DFT results

| formula | symmetry | case | experiment | method | remark | result |
|---|---|---|---|---|---|---|
| Mg3Au | P6_3/mmc, #194 | ε_biax = +0.8% in the (0001) plane | unstrained Mg3Au (P63/mmc): volume = 19.72 Å³/atom (diffraction) | SevenNet-l3i5 (machine-learned potential) | - | volume 20.7 Å³/atom |
| TiSiC2 | P3m1, #156 | ε_biax = +1.6% in the (11-20) plane | - | MACE-MPA-0 (machine-learned potential) | - | energy relative to the unstrained cell 4.501 meV/atom; mean in-plane stress, positive in tension 3.977 GPa |
| SnBiSbS4 | - | sheet | - | PET-OMat-S (machine-learned potential) | - | mean in-plane Young's modulus of the sheet 66.88 N/m |
| GeSi2 | P-3m1, #164 | - | - | DFT (PBE) | without LO-TO splitting | highest zone-center phonon frequency 480 cm-1 |
| sphalerite (ZnS) | - | ε_biax = -1% in the (001) plane | unstrained ZnS (zincblende, F-43m): band gap = 3.7 eV (300 K) | PBE0@PBE | - | calculated band gap 4.30 eV |
| α-Fe2O3 | - | ε_biax = +4.5% in the (0001) plane | - | DFT (PBE) | doubtful: the run may have ended in a false, metastable or unconverged electronic or spin state | mean electron effective mass 3.77 m_e |
| TaMoSe4 | Pm, #6 | keeping the TaMoS4 lattice | - | rev-vdW-DF2 | - | density of states within about 0.2 eV of the Fermi level 0.540 states/eV per atom |
| Ga4P3As | P-4m2, #115 | -2.4% equibiaxial strain in (001), other strain components zero | - | r²SCAN+D3(BJ) | - | energy relative to the unstrained cell 16.46 meV/atom; mean in-plane stress, positive in tension -5.488 GPa |
| RuIr2NbO8 | Cmm2 | - | - | revPBE | doubtful: it includes the strain energy of another functional's geometry | formation energy -1.23 eV/atom |
| CdZnF4 | I4_1/amd, #141 | - | - | DFT-LDA | doubtful: it includes the strain energy of another functional's geometry | formation energy -2.29 eV/atom |
| HfMoN2 | P-6m2, #187 | ε_biax = -0.8% in the (10-10) plane | - | MACE-MPA-0 (machine-learned potential) | - | volume 10.9 Å³/atom |
| GeZr2O6 | C222, #21 | - | - | r2SCAN meta-GGA | - | calculated band gap 5.02 eV |
| Sb | - | sheet, +2% biaxial strain in its plane | - | MS2 | - | energy relative to the unstrained cell 8.197 meV/atom; mean in-plane stress, positive in tension 1.218 N/m |
| In5N2P3 | Cm, #8 | ε_biax = -2% in the (11-20) plane | - | DFT (PBEsol) | - | density of states within about 0.2 eV of the Fermi level 0.081 states/eV per atom; energy relative to the unstrained cell 7.781 meV/atom; mean in-plane stress, positive in tension -3.022 GPa |
| TiYAl2O6 | I-42m, #121 | - | - | DFT (PBEsol) | - | net magnetic moment 0.10 μB/atom |
| delta-WN | P-6m2, #187 | ε_biax = +3% in the (0001) plane | - | PET-MAD-S 1.6 (machine-learned potential) | - | energy relative to the unstrained cell 27.34 meV/atom; mean in-plane stress, positive in tension 13.80 GPa |
| CdHg4S5 | R3m, #160 | - | - | DFT (PBEsol) | - | formation energy -0.26 eV/atom |
| Ir5NiGe3Si3 | Imm2, #44 | keeping the Co5NiGe3Si3 lattice | - | WC | - | density of states within about 0.4 eV of the Fermi level 0.519 states/eV per atom |
| half-Heusler ThPtSn | - | - | - | r2SCAN meta-GGA | doubtful | mean electron effective mass 0.35 m_e |
| Ge3TiO8 | Immm, #71 | - | - | GLLB-SC | - | hole mass (harmonic mean over directions) 1.839 m_e |
| Li4MnF8 | P2 | - | - | PBE+U | - | volume 11.6 Å³/atom |
| BeZnO2 | P3m1, #156 | ε_biax = -1.5% in the (0001) plane | - | PET-MAD-S 1.6 (machine-learned potential) | - | volume 9.0 Å³/atom |
| Li4MnCo3O8 | R-3m | - | - | optB86b-vdW+U | doubtful: the average over energy may be far from the value at the Fermi level itself, and can even change the other way | density of states within about 0.4 eV of the Fermi level 0.380 states/eV per atom; spin polarisation near the Fermi level -10.08 % |
| TiWO5 | Amm2, #38 | +0.8% [010] uniaxial strain | - | BLYP | - | volume 13.7 Å³/atom |